Computed values

We ran MACE-MPA-0 (machine-learned potential) on Al2InGa3As6 (P31m) and found that its wavenumber of the lowest-lying optical phonon at the Brillouin zone centre (negative if imaginary) is 58.85 cm^-1.
When rutile SnO2 (-3% uniaxial strain along [001]) is calculated with PET-OMat-S (machine-learned potential), the V/N is 12.5 Å³/atom. When unstrained SnO2 (P42/mnm) is measured, the volume is 11.91 Å³/atom (diffraction).
We ran SevenNet-l3i5 (machine-learned potential) on CeHf3Si4 (Pm, monoclinic) (+0.5% uniaxial strain along [100]) and found that its V/N is 18.5 Å³/atom.
When Fe4Co3Pt (P4/mmm, tetragonal) (on the lattice of Fe4Co3Ni) is calculated with DFT-PBE, the magnetic moment is 2.05 μB per atom.
When CsCl-type RuSi (Pm-3m, cubic) is calculated with DFT-PBEsol, the density is 8.698 g/cm3, the average nearest-neighbor distance is 2.521 angstrom, the cell parameter a is 2.911 angstrom and the average Si-site bond length (8 nearest neighbors) is 2.521 angstrom. As measured, it has a density of 8.5 g/cm³ (β, B2) and a = 2.9 Å (α, CsCl type).
We ran PET-OMat-S (machine-learned potential) on ordered Sc0.5Al0.25In0.25N (C2, monoclinic) and found that its V/N is 11.2 Å³/atom.
When InGaO3 (Cm, monoclinic) (-3% uniaxial strain along [010]) is calculated with PBE+D3(BJ), the calculated minimum direct band gap is 1.321 eV. In experiments on unstrained InGaO3 (β-Ga2O3 type, C2/m), the band gap is 3.3 eV (approximate).
When Pb3HfNb2O9 (Cmmm) (+2.4% biaxial strain in the (001) plane) is calculated with DFT (r2SCAN), the largest Hf–ligand distance in the first coordination shell is 2.115 angstrom and the (001) out-of-plane strain is -1.411 %.
We ran DFT-PBEsol on NaCl-type MgTe and found that its incompressibility is 50 GPa.
We ran DFT (r2SCAN) on CaAg2CrF7 (Ima2, orthorhombic) and found that its largest single-site spin moment (m_max) is 2.870 Bohr magnetons.
When ordered Na0.5K0.5Cl (P4/mmm, tetragonal) is calculated with HSE06@PBE, the calculated minimum direct band gap is 6.067 eV.
We ran DFT-PBE on Si5C3Ge2 (I-4m2, tetragonal) (at 1.5 GPa) (remark: doubtful: the k-mesh, or the interpolation on it, may be too coarse) and found that its density of states within about 0.2 eV of the Fermi energy is 0.161 states/eV per atom.
When V2CO (R-3m, rhombohedral) (-4.5% biaxial strain in the (0001) plane, other dimensions held) is calculated with DFT-PBEsol, the calculated band-gap energy is 0.00 eV.
When LaZnSbS (P4/nmm) (-4.5% biaxial strain in the (100) plane) is calculated with DFT (r2SCAN) (remark: doubtful), the density of states within about 0.2 eV of the Fermi energy is 0.061 states/eV per atom.
We ran PET-MAD-S 1.6 (machine-learned potential) on a sheet of NbS2 (on the lattice of NbSe2) (remark: without LO-TO splitting) and found that its maximum zone-center phonon frequency (no LO-TO splitting) is 371 cm^-1.
We ran DFT (LDA) on a sheet of ZrPbS2Se2 (remark: doubtful) and found that its vacuum work function is 6.19 eV.
When a sheet of HfSn3S4Se4 is calculated with HSE06@PBE, the calculated band-gap energy is 0.99 eV.
We ran MS2 on bcc Mo and found that its V/N is 15.5 Å³/atom. Experimentally, Mo (Im-3m) has a volume of 15.59 Å³/atom (diffraction).
When Ti4Hf4CN7 (Amm2) is calculated with DFT-PBE, the density of states within about 0.4 eV of the Fermi energy is 0.333 states/eV per atom.
When MgIn3 (I4/mmm, tetragonal) is calculated with SevenNet-l3i5 (machine-learned potential), the formation enthalpy is -0.03 eV atom⁻¹.
We ran PET-MAD-S 1.6 (machine-learned potential) on a sheet of Ge2Sb2S5 and found that its formation enthalpy is -0.21 eV atom⁻¹.
When CuO (P42/mmc, tetragonal) is calculated with DFT (LDA), the density of states within about 0.2 eV of the Fermi energy is 0.544 states/eV per atom and the average Fermi velocity is 3.035 10⁵ m/s.
When ordered ZrW0.5Mo0.5S4 (P3m1, trigonal) (at 2 GPa) is calculated with PBE+D3(BJ), the V/N is 18.6 Å³/atom.
When ordered Ga0.125Al0.875As (C2/m, monoclinic) (-0.75% uniaxial strain along [100]) is calculated with GFN1-xTB (tight binding) (remark: doubtful: it relaxed to a cell whose proportions differ from the given one's by over 8%), the E_strained − E_unstrained is 0.122 meV/atom and the tension-positive uniaxial stress is -1.008 GPa.
We ran DFT (r2SCAN) on HfZrO4 (P-4m2) and found that its electron effective mass is 0.89 m_e.
When TaNbO5 (Pmmm, orthorhombic) is calculated with hybrid DFT (HSE06) (remark: doubtful: the cells may differ in a second way, such as a distortion that only some of them made, so their differences needn't come from the stated change), the calculated band-gap energy is 2.91 eV.
When Li4NCl (R-3m, rhombohedral) (-1% biaxial strain in the (0001) plane) is calculated with DFT-PBEsol, the wavenumber of the lowest-lying optical phonon at the Brillouin zone centre (negative if imaginary) is 140.6 cm^-1 and the average electronic part of the relative permittivity is 4.121.
We ran DFT (r2SCAN) on rhombohedral BaTiO3 (R3m, rhombohedral) (+4.5% shear strain between [0001] and [11-20]) and found that its E_strained − E_unstrained is 3.311 meV/atom and its shear stress component is 2.024 GPa.
When PbZnTe2 (R-3m, rhombohedral) is calculated with DFT (LDA), the V/N is 27.4 Å³/atom.
We ran HSE06@PBE on HfGeO4 (Pmn21) and found that its calculated band-gap energy is 5.65 eV.
We ran DFT-PBE on Ga2AsBi (P-4m2, tetragonal) (remark: doubtful: it includes the strain energy of another functional's geometry) and found that its total-energy difference E − E_P3m1 is -20.96 meV/atom.
When Cs2SeBr6 (Fm-3m, cubic) is calculated with PET-MAD-S 1.6 (machine-learned potential), the formation enthalpy is -1.23 eV atom⁻¹.